First-principles data

B1 Nd1 Pt3 in #99; GGA-PBE; ρ: 14.73 g/cm³; E<sub>compound</sub> − E<sub>competing</sub> phases: -30 meV per atom; electronic density of states at the Fermi level N(E<sub>F</sub>): 0.13 per eV per atom
LaOsAs2 in Pmma; r²SCAN; ρ: 9.13 g/cm³; E<sub>compound</sub> − E<sub>competing</sub> phases: 229 meV per atom; crystal binding energy relative to isolated atoms: 5.24 eV atom⁻¹; electronic density of states at the Fermi level N(E<sub>F</sub>): 0.51 per eV per atom
Cl6 Ni1 Rb2 in #164; r²SCAN+rVV10; E<sub>form</sub>: -1.45 eV atom⁻¹
Cs3 In1 Tl2 in #139; GGA-PBE; net magnetization: 0.00 μ_B/atom
As1 Na1 Zn1 in #129; HSEsol; average volume per atom: 19.9 Å³ per atom
La3 Sb1 Se3 in #62; HSEsol; average volume per atom: 30.0 Å³ per atom
LiHoF<sub>4</sub> (lithium holmium fluoride) in #10; r²SCAN+rVV10; ρ: 5.87 g/cm³; vs expt.: LiHoF4 (scheelite, I41/a): density 5.72 g/cm³
B2 La1 Ru2 in #70, without spin polarization; r²SCAN; average volume per atom: 15.1 Å³ per atom
Hg1 Rb1 S3 Y1 in #63; r²SCAN+rVV10; net magnetization: 0.00 μ_B/atom
Cr3VCl8 in C2/m; r²SCAN+rVV10; net magnetization: 0.58 μ_B/atom
Ni<sub>2</sub>TiO<sub>4</sub> (nickel orthotitanate) in #227; r²SCAN+U; E<sub>form</sub>: -2.12 eV atom⁻¹
F5 O1 Sb1 V1 in #107; r²SCAN+U; net magnetization: 0.12 μ_B/atom
K3 Mg1 O6 Sb1 Sr1 in #5; r²SCAN; E<sub>form</sub>: -2.11 eV atom⁻¹
Nd1 Pd2 Pt1 in #123; r²SCAN (remark: 4f levels left out); calculated electronic band gap: 0.00 eV
Ge1 H2 O4 Sr1 in #43; r²SCAN+rVV10; calculated minimum direct energy gap: 4.47 eV
YSnF7 in P21/m; GGA-PBE; net magnetization: 0.00 μ_B/atom
Al2VO4 in P4122; r²SCAN; site magnetic moment (max.): 2.04 μB; magnetisation μ<sub>0M</sub>: 0.00 T; energy by which FM order is favored over the best competing order: -314 meV per magnetic atom
PbSnSeS in Pmn21; HSE06 with spin-orbit coupling; minimum direct gap minus fundamental gap from HSE06 with spin-orbit coupling: 0.23 eV; E<sub>g</sub>(HSE06) − E<sub>g</sub>(HSE06+SOC): 0.15 eV
Cs1 Na1 S1 in #129; r²SCAN; average volume per atom: 30.3 Å³ per atom; vs expt.: volume 30.43 Å³/atom (diffraction)
Br3 Cl1 Nb1 in #9, without spin polarization; r²SCAN+D4; ρ: 4.36 g/cm³
Bi2 Se4 Sn5 Te4 in #164; r²SCAN+rVV10; average volume per atom: 30.2 Å³ per atom
O3 Pd1 Sr2 in #71; r²SCAN+rVV10; E<sub>form</sub>: -2.34 eV atom⁻¹
Li2SrCrN3 in Pbca; HSE; calculated minimum direct energy gap: 2.31 eV
Bi3 O8 Rb3 in #164; r²SCAN; E<sub>form</sub>: -1.21 eV atom⁻¹
Rh4Pb5 in Fmmm; r²SCAN; E<sub>form</sub>: -0.14 eV atom⁻¹
Cd1 Cs1 Ga1 S3 in #17; r²SCAN; net magnetization: 0.00 μ_B/atom
NaNbCl6 in P312; r²SCAN+rVV10; ρ: 2.54 g/cm³; E<sub>compound</sub> − E<sub>competing</sub> phases: 23 meV per atom; crystal binding energy relative to isolated atoms: 3.68 eV atom⁻¹
Cl1 H4 I3 O2 in #6; r²SCAN+D4; average volume per atom: 23.8 Å³ per atom
Ca1 Cd1 Sn1 in #186; GGA-PBE; ρ: 5.55 g/cm³; E<sub>compound</sub> − E<sub>competing</sub> phases: -80 meV per atom; crystal binding energy relative to isolated atoms: 2.46 eV atom⁻¹; electronic density of states at the Fermi level N(E<sub>F</sub>): 0.13 per eV per atom
Cs4 Cu1 O3 in #71; r²SCAN+rVV10; ρ: 5.00 g/cm³; E<sub>compound</sub> − E<sub>competing</sub> phases: 139 meV per atom; crystal binding energy relative to isolated atoms: 3.05 eV atom⁻¹
Ga7 Ir10 Sc3 in #12; r²SCAN; net magnetization: 0.00 μ_B/atom
Ba3 Ni2 O12 Tc2 in #115; r²SCAN+U; net magnetization: 0.00 μ_B/atom